Computed values

We ran r²SCAN on ordered Cs<sub>1.5</sub>Rb<sub>0.5</sub>AuP (Pm) and found that its cell volume per atom is 34.3 Å^3/atom. When Zr<sub>3</sub>AgAl<sub>3</sub>Si<sub>2</sub> (P-62m) is calculated with optB86b-vdW, the cell volume per atom is 17.3 Å^3/atom. When Mo<sub>2</sub>Ru<sub>2</sub>CoIrSi<sub>6</sub> (Fmm2) is calculated with HISS, the cell volume per atom is 14.8 Å^3/atom. When ordered AgInSe<sub>0.5</sub>Te<sub>1.5</sub> (C2) is calculated with r²SCAN, the cell volume per atom is 32.5 Å^3/atom. When Ga<sub>3</sub>AlBAs<sub>5</sub> (R3m) is calculated with r²SCAN, the cell volume per atom is 21.0 Å^3/atom. We ran MACE-MPA-0+D3(BJ) (machine-learned potential) on In<sub>3</sub>AsS<sub>3</sub> (Cm) (+3% uniaxial strain along [001]) and found that its cell volume per atom is 27.8 Å^3/atom. When BeO (P63mc) is measured, the volume is 6.90 Å³/atom (diffraction). When wurtzite BeO (P6<sub>3</sub>mc) is calculated with PBEsol, the cell volume per atom is 6.9 Å^3/atom. As measured, unstrained SiO2 (C2/c) has a volume of 12.67 Å³/atom (298 K, diffraction). We ran r²SCAN on moganite (SiO<sub>2</sub>) (C2/c) (-1.5% biaxial strain in the (100) plane) and found that its cell volume per atom is 12.3 Å^3/atom. When ordered In<sub>0.75</sub>Al<sub>0.25</sub>P (Pmm2) is calculated with PET-OMAD-S (machine-learned potential), the cell volume per atom is 24.0 Å^3/atom. When TeSeO<sub>6</sub> (R-3) (1 + 1 superlattice) is calculated with PET-MAD-S 1.6 (machine-learned potential), the cell volume per atom is 10.4 Å^3/atom. Measurements on unstrained Pt3In (Pm-3m) find a volume of 15.86 Å³/atom (diffraction). When L12 Pt3In (Pm-3m) (+1.2% uniaxial strain along [001]) is calculated with r²SCAN, the cell volume per atom is 16.2 Å^3/atom. We ran HSE06 on BaCu<sub>2</sub>O<sub>3</sub> (Cmmm) and found that its cell volume per atom is 15.0 Å^3/atom. We ran r²SCAN on Cs2KMoBr3F3 (Fmm2) and found that its cell volume per atom is 28.7 Å^3/atom. Measurements on GaP (F-43m) at ambient pressure find a volume of 20.24 Å³/atom (diffraction). We ran PET-OMat-S (machine-learned potential) on GaP (P6<sub>3</sub>/mmc) (at 2 GPa) and found that its cell volume per atom is 17.0 Å^3/atom. When InGa<sub>2</sub>Al<sub>3</sub>P<sub>6</sub> (P-4m2) (at 1.5 GPa) is calculated with PBEsol, the cell volume per atom is 20.7 Å^3/atom. We ran r2SCAN+D3(BJ) on AgCu<sub>5</sub> (P4/mmm) (at 5 GPa) and found that its cell volume per atom is 11.9 Å^3/atom.